Calculated properties

Calculations on Rb3SiTe3 [C2/m] (on the lattice of K3SiTe3) with SevenNet-0 (machine-learned potential) yield a shear modulus (Hill average) of 6.41 GPa, a Young's modulus (Hill average) of 16.96 GPa, a Poisson's ratio (Hill average) of 0.323, a longitudinal speed of sound in a polycrystal of 2.462 km/s, a transverse speed of sound in a polycrystal of 1.259 km/s and an elastic Debye temperature of 123.7 K. Calculations on Ni<sub>2</sub>FeCo [I-4m2] with MEAM (force field) yield a shear modulus (Hill average) of 83.88 GPa, a Young's modulus (Hill average) of 219.8 GPa, a Poisson's ratio (Hill average) of 0.310, a longitudinal speed of sound in a polycrystal of 5.974 km/s, a transverse speed of sound in a polycrystal of 3.135 km/s and an elastic Debye temperature of 465.3 K. With r2SCAN, we obtain for lead(II) telluride [P6<sub>3</sub>/mmc] a shear modulus (Hill average) of 21.68 GPa, a Young's modulus (Hill average) of 55.41 GPa, an elastic constant C11 of 57.20 GPa, an elastic constant C12 of 28.01 GPa and an elastic constant C13 of 33.20 GPa. Experimentally, PbTe (Fm-3m) has a shear modulus of 23.1 GPa and a Young's modulus of 58 GPa. With MACE-MPA-0 (machine-learned potential), we obtain for MgSc3N [Cmmm] a shear modulus (Hill average) of 48.55 GPa, a Young's modulus (Hill average) of 121.5 GPa, a Poisson's ratio (Hill average) of 0.251, a longitudinal speed of sound in a polycrystal of 6.895 km/s, a transverse speed of sound in a polycrystal of 3.975 km/s and an elastic Debye temperature of 494.9 K. Calculations on rock-salt lanthanum mononitride [Fm-3m] with MACE-MPA-0 (machine-learned potential) yield a shear modulus (Hill average) of 61.67 GPa, a Young's modulus (Hill average) of 158.7 GPa, an elastic constant C11 of 194.1 GPa, an elastic constant C12 of 88.97 GPa, an elastic constant C44 of 68.63 GPa and a Poisson's ratio (Hill average) of 0.287. Calculations on MoCuO<sub>4</sub> [Cmmm] with PBEsol (remark: doubtful) yield a shear modulus (Hill average) of 58.29 GPa, a Young's modulus (Hill average) of 147.5 GPa, a Poisson's ratio (Hill average) of 0.265, a longitudinal speed of sound in a polycrystal of 5.708 km/s, a transverse speed of sound in a polycrystal of 3.227 km/s and an elastic Debye temperature of 479.7 K. With rVV10, we obtain for Ga7AlS8 [P3m1] a shear modulus (Hill average) of 20.47 GPa, a Young's modulus (Hill average) of 51.55 GPa, an elastic constant C11 of 106.9 GPa, an elastic constant C12 of 29.21 GPa and an elastic constant C13 of 11.87 GPa. Calculations on Ba<sub>2</sub>CuAsBi [Cmc2<sub>1</sub>] with MACE-MPA-0 (machine-learned potential) yield a shear modulus (Hill average) of 16.03 GPa, a Young's modulus (Hill average) of 40.90 GPa, a Poisson's ratio (Hill average) of 0.276, a longitudinal speed of sound in a polycrystal of 2.948 km/s, a transverse speed of sound in a polycrystal of 1.640 km/s and an elastic Debye temperature of 166.8 K. With Stillinger-Weber (force field), we obtain for ordered Cd<sub>0.25</sub>Zn<sub>0.75</sub>S<sub>0.75</sub>Se<sub>0.25</sub> [Amm2] a shear modulus (Hill average) of 36.43 GPa, a Young's modulus (Hill average) of 94.95 GPa, a Poisson's ratio (Hill average) of 0.303, a longitudinal speed of sound in a polycrystal of 5.294 km/s, a transverse speed of sound in a polycrystal of 2.813 km/s and an elastic Debye temperature of 335.0 K. With SevenNet-0+D3(BJ) (machine-learned potential), we obtain for TaCl<sub>3</sub>Br [C2/m] a shear modulus (Hill average) of 6.72 GPa, a Young's modulus (Hill average) of 17.72 GPa and a Poisson's ratio (Hill average) of 0.319. Calculations on Rb<sub>2</sub>SnH<sub>5</sub>F [I4mm] with AM05 yield a shear modulus (Hill average) of 6.63 GPa, a Young's modulus (Hill average) of 17.16 GPa, an elastic constant C11 of 25.28 GPa, an elastic constant C12 of 11.57 GPa and an elastic constant C13 of 8.22 GPa. Calculations on FeGa<sub>4</sub>Al [I4/mcm] with MACE-MPA-0 (machine-learned potential) yield a shear modulus (Hill average) of 41.52 GPa, a Young's modulus (Hill average) of 104.0 GPa, an elastic constant C11 of 116.0 GPa, an elastic constant C12 of 47.70 GPa, an elastic constant C13 of 31.36 GPa and an elastic constant C33 of 182.9 GPa. Calculations on ordered Ta<sub>0.5</sub>Nb<sub>0.5</sub>W<sub>2</sub> [C2/m] with PET-MAD-S 1.6 (machine-learned potential) yield a shear modulus (Hill average) of 96.98 GPa, a Young's modulus (Hill average) of 249.9 GPa, a Poisson's ratio (Hill average) of 0.289, a longitudinal speed of sound in a polycrystal of 4.402 km/s, a transverse speed of sound in a polycrystal of 2.400 km/s and an elastic Debye temperature of 312.5 K. With MACE-MPA-0 (machine-learned potential), we obtain for CrPt9Cu2 [P4/mmm] a shear modulus (Hill average) of 83.24 GPa, a Young's modulus (Hill average) of 222.2 GPa, an elastic constant C11 of 299.4 GPa, an elastic constant C12 of 183.6 GPa, an elastic constant C13 of 186.9 GPa and an elastic constant C33 of 300.4 GPa. Calculations on AuAgF<sub>6</sub> [P312] with SevenNet-0 (machine-learned potential) yield a shear modulus (Hill average) of 7.36 GPa, a Young's modulus (Hill average) of 20.31 GPa, an elastic constant C11 of 32.35 GPa, an elastic constant C12 of 20.99 GPa, an elastic constant C13 of 26.60 GPa and an elastic constant C33 of 53.23 GPa. With MACE-MPA-0 (machine-learned potential), we obtain for CuZnAlSe<sub>3</sub> [Cm] a shear modulus (Hill average) of 22.07 GPa, a Young's modulus (Hill average) of 58.36 GPa, a Poisson's ratio (Hill average) of 0.322, a longitudinal speed of sound in a polycrystal of 4.210 km/s, a transverse speed of sound in a polycrystal of 2.155 km/s and an elastic Debye temperature of 253.2 K.